compound & space group & case & functional & remark & result & measured \\
\hline
Br$_3$La$_3$Si & Pm$\bar{3}$m & - & r2SCAN+rVV10 & - & formation energy -1.65 eV per atom & - \\
C$_2$Ta$_2$Ti & C2/c & dilute limit of Cr doping & DFT-r2SCAN & - & heat of solution of Cr on Ta's site 0.95 eV; heat of solution of Cr on Ta's site at saturation 0.95 eV; change of volume by one atom of Cr on Ta's site -3.5 Å³ & - \\
Cd$_2$HgSSe$_2$ & Cmc2$_1$ & - & r2SCAN+rVV10, with faces that a learned potential relaxed and DFT didn't & - & formation energy of a 5 nm particle, from slabs that a learned potential relaxed and DFT didn't -0.455 eV per atom & - \\
Sc5Sb3 & Pnma & (011) surface & BEEF-vdW, on RPBE's structures & - & adsorption energy of O by BEEF-vdW -3.74 eV & - \\
Al$_9$Co$_2$ & P2$_1$/c & - & DFT-r2SCAN & - & root-mean-square Fermi velocity 4.81 10⁵ m/s; plasma frequency along a 3.84 eV; plasma frequency along b 2.41 eV; plasma frequency along c 3.02 eV & - \\
Ca$_2$Ga$_3$Pd & Cm & - & DFT-r2SCAN & - & shear modulus 34 GPa; Young's modulus 88 GPa & - \\
Mg$_2$O$_8$Pb$_3$ & P6$_3$mc & - & DFT-HSE06 & - & calculated least direct gap 2.09 eV; calculated band gap with spin-orbit coupling 2.09 eV; density 7.75 g/cm³; energy above competing phases 72 meV/atom & - \\
LiCu47Sn16 & Cm & - & DFT-r2SCAN & - & formation energy 0.02 eV per atom & - \\
La2O2(O2) & C2/m & neutral La vacancy & DFT-r2SCAN & - & change of the net moment by a vacancy 3 μB & - \\
Cu$_5$Mn & C2/m & - & DFT-r2SCAN & - & largest atomic moment 3.83 μB; magnetisation 0.67 T; size of the spin polarisation at Fermi level 23 %; lead of parallel spins over the best other order 27 meV per magnetic atom & - \\
HgS$_3$Zn$_2$ (010) surface & Imm2 & - & r2SCAN+rVV10 & - & surface energy 0.55 J/m² & - \\
AlNi$_3$Pt$_4$ & I4/mmm & spin polarization neglected & DFT-r2SCAN & - & volume 13.2 Å³ per atom & - \\
ZrTiInN & P63mc & neutral N vacancy & DFT-r2SCAN & - & change of the net moment by a vacancy 0.00 μB & - \\
magnesium aluminate spinel & Fd$\bar{3}$m & - & DFT-r2SCAN & - & volume 9.4 Å³ per atom & volume 9.45 Å³/atom (diffraction) \\
Ba$_2$In$_2$O$_6$Sr & I4/mmm & - & DFT-r2SCAN & - & bulk modulus 104 GPa & - \\
Tl2Ca3O6 & Pbam & - & DFT-r2SCAN & - & bulk modulus 112 GPa & - \\
Ag$_2$CdSiTe$_4$ & I$\bar{4}$ & - & derived from HSE06, and from the study of doping limits (r2SCAN, against HSE06's band edges) & - & span between the two doping limits 0.55 eV & - \\
Co9Si4B2 & I-42m & - & DFT-r2SCAN & - & bulk modulus 238 GPa & - \\
mullite-type GdMn$_2$O$_5$ & - & - & r2SCAN+U & - & shear modulus 87 GPa; Young's modulus 223 GPa & - \\
Cu$_3$PdZr$_4$ (110) surface & Cm & - & DFT-r2SCAN & - & surface energy 1.69 J/m² & - \\
BeCdGe$_2$P$_4$ (100) surface & I$\bar{4}$ & - & DD-RSH-CAM, as a correction to r2SCAN & - & electron affinity by DD-RSH-CAM 3.75 eV; ionisation energy by DD-RSH-CAM at the most stable face 5.49 eV & - \\
corundum-type gallium oxide & - & - & r2SCAN+rVV10 & - & bulk modulus 240 GPa & bulk modulus 220 GPa (powder, synchrotron X-ray diffraction in a diamond-anvil cell) \\
CCrGeV (10$\bar{1}$0) surface & P$\bar{3}$m1 & - & DFT-r2SCAN & - & surface energy 1.74 J/m² & - \\
CHf$_2$N$_4$ & P$\bar{3}$m1 & anion: N & r2SCANh & - & energy of hydrolysis to NH3 -1.65 eV per H₂O & - \\
Cd$_{24}$Mg$_7$SrTe$_{32}$ & Fmm2 & - & HSEsol & - & density 5.34 g/cm³; energy above competing phases 19 meV/atom & - \\
Cu$_3$NiO$_6$ & Cmmm & - & DFT-r2SCAN & - & calculated band gap 0.00 eV & - \\
AsBi$_3$Te$_6$ & R3m & - & DFT-r2SCAN & - & bulk modulus 21 GPa & - \\
Cd$_3$Se$_4$Zn & P$\bar{4}$3m & - & DFT-r2SCAN & - & density-of-states mass of the electrons 0.11 mₑ; density-of-states mass of the holes 2.34 mₑ; electrons' least distance to the next band, among the states near their edge 2.24 eV; electron mass in the lightest direction 0.11 mₑ; electron mass in the heaviest direction 0.11 mₑ; distance from the electrons' edge to the other spin's 0.00 eV & - \\
Hf$_5$N$_2$ & C2/c & dilute limit of V doping & DFT-r2SCAN & - & heat of solution of V 0.73 eV; heat of solution of V at saturation 0.87 eV; change of volume by one atom of V -5.8 Å³ & - \\
BaCuSi & P213 & - & DFT-r2SCAN & - & formation energy -0.35 eV per atom & - \\
Au2Sb3 & R-3m & - & r2SCAN+D4 & - & volume 24.0 Å³ per atom & - \\
LiNbO3-type iron(II) titanate & - & - & DFT-HSE06 & the magnetic order is undecided & net magnetic moment 0.00 μB per atom & - \\